First-principles data

* Fe6GaGe (P4/mmm): DFT-r2SCAN lowest optical phonon at the zone centre (negative if imaginary) 153.3 cm⁻¹
* TlAgCd2F4Cl2 (I4mm), at 1 GPa: DFT-HSE06 (remark: doubtful: it relaxed to a cell whose proportions differ from the given one's by over 8%) volume 21 Å³/atom
* ScAg2In (Fm-3m, #225): WC (remark: doubtful: it includes the strain energy of another functional's geometry) formation energy -0.4 eV/atom
* Ge2ZrTiO8 (Imm2): DFT-PBEsol volume 11 Å³/atom
* Ba2CaSnTe4 (P2/m, #10): DFT-PBEsol static dielectric constant 20
* SnPb2SSeTe (Amm2): DFT-HSE06 mean distance from Sn to its 6 nearest neighbours 3.096 Å
* MgRu2Ge2 (I4/mmm, #139): N12 (remark: without LO-TO splitting) highest zone-center phonon frequency 302 cm-1
* In2Se2S (Cm, #8): PBEsol+D3(BJ) (remark: doubtful: it includes the strain energy of another functional's geometry) formation energy -0.6 eV/atom
* magnesite (MgCO3) (R-3c, #167), (0001) in-plane biaxial strain of +1.5%: PET-OMat-S (machine-learned potential) energy relative to the unstrained cell 3.777 meV/atom, mean in-plane stress, positive in tension 3.991 GPa
* FeOCl-type ZrNCl: r2SCAN+rVV10 volume 20 Å³/atom; vs experiment: ZrNCl (R-3m): volume 17.29 Å³/atom (diffraction)
* MgZn2Sb2 (P-3m1, #164): DFT-r2SCAN density 5.649 g/cm³, mean distance to the nearest neighbour 2.770 Å, lattice constant a 4.333 Å, lattice constant c 7.206 Å, mean distance from the Sb site to its 7 nearest neighbours 2.852 Å
* Au2Se2BrCl (P1): PET-OMAD-S+D3(BJ) (machine-learned potential) highest zone-centre vibration of the computed cell 314.9 cm⁻¹, energy of mixing from AuSeCl and AuSeBr in the P-1 structure 0.849 meV/atom
* half-Heusler LaPdBi: PET-OMAD-S (machine-learned potential) shear modulus (Hill average) 31.82 GPa, Young's modulus (Hill average) 82.03 GPa, elastic constant C11 121.7 GPa, elastic constant C12 36.37 GPa, elastic constant C44 26.10 GPa, Poisson's ratio (Hill average) 0.289; vs experiment: Young's modulus 83 GPa (half-Heusler, polycrystal, PEM)
* Ag2SiSe3 (P21/c, #14), uniaxial strain ε = -2.4% along [010]: DFT-HSE06 lowest optical phonon at the zone centre (negative if imaginary) 19.37 cm⁻¹
* Rb5NaS2Te (P4/mmm, #123): DFT-r2SCAN volume 50 Å³/atom
* cubic Cs2AgBiCl6, (001) biaxial strain, ε∥ = -2.4%, ε⊥ = 0: mBEEF calculated band gap 2.2 eV; vs experiment: unstrained Cs2AgBiCl6 (Fm-3m): optical gap 2.77 eV (at an unstated temperature)